Simulation summary

Sr4MgZnSb4 in Cm, -0.75% biaxial strain in the (001) plane by r2SCAN -> longest Sb bond length in the first coordination shell 3.441 Å, (001) out-of-plane strain 0.887 %
L10 NiPd in P4/mmm by EAM (force field) (remark: without LO-TO splitting) -> highest Γ-point phonon frequency 254 cm^-1
Pb2SnHf3O9 in Cmmm by MACE-MPA-0 (machine-learned potential) (remark: without LO-TO splitting) -> highest Γ-point phonon frequency 766 cm^-1
Li3VS3Te in R3m by r2SCAN -> electron band mass 2.21 m0
SrScS<sub>2</sub> in R-3m, no. 166 by PBEsol -> DOS near E<sub>F</sub> (about ±0.4 eV) 0.409 states/eV per atom
CuTaF<sub>6</sub> in C2/m, no. 12 by r2SCAN+rVV10 (remark: doubtful) -> harmonic mean of the directional hole effective masses 2.344 m0
NiRuCu<sub>6</sub> in P4/mmm, no. 123 by r2SCAN -> enthalpy of formation 0.18 eV/atom
B2 RuAl in Pm-3m, no. 221, -1.6% (110) biaxial strain by PBEsol -> computed band gap 0.00 eV; vs experimental value: unstrained RuAl (Pm-3m): band gap = 0 eV (metallic, no gap)
Sc<sub>2</sub>InS in P6<sub>3</sub>/mmc, no. 194 by r2SCAN -> density ρ 4.677 g/cc, average distance from each atom to its closest neighbor 2.683 Å, length of lattice vector a 3.582 Å, lattice parameter c 15.13 Å, mean S-site bond distance (CN = 6) 2.547 Å
PbGe<sub>6</sub>S<sub>2</sub>Se<sub>5</sub> in C2/m, no. 12 by PBEsol -> DOS near E<sub>F</sub> (about ±0.4 eV) 0.058 states/eV per atom
SnGe2Si3N8 in Cc by HSE06 (remark: doubtful) -> harmonic mean of the directional hole effective masses 1.326 m0
Cd<sub>3</sub>Al<sub>2</sub>O<sub>6</sub> in R3m, no. 160, same cell size and shape as Mg<sub>3</sub>Al<sub>2</sub>O<sub>6</sub> by r2SCAN -> average distance from each atom to its closest neighbor 1.887 Å, mean Cd-site bond distance (CN = 4) 2.003 Å
HP1-SiS<sub>2</sub> by BLYP+D3 -> harmonic mean of the directional hole effective masses 1.673 m0
Ti<sub>4</sub>PdPtNi<sub>2</sub>Si<sub>4</sub> in Pm, no. 6 by HSE06 -> enthalpy of formation -0.87 eV/atom
CsCaBiBr<sub>6</sub> in P-31c, no. 163 by r2SCAN -> enthalpy of formation -1.75 eV/atom
C8H18As2O4 in C2/m, at 4 GPa by rVV10 -> average volume per atom 8.6 Å³/atom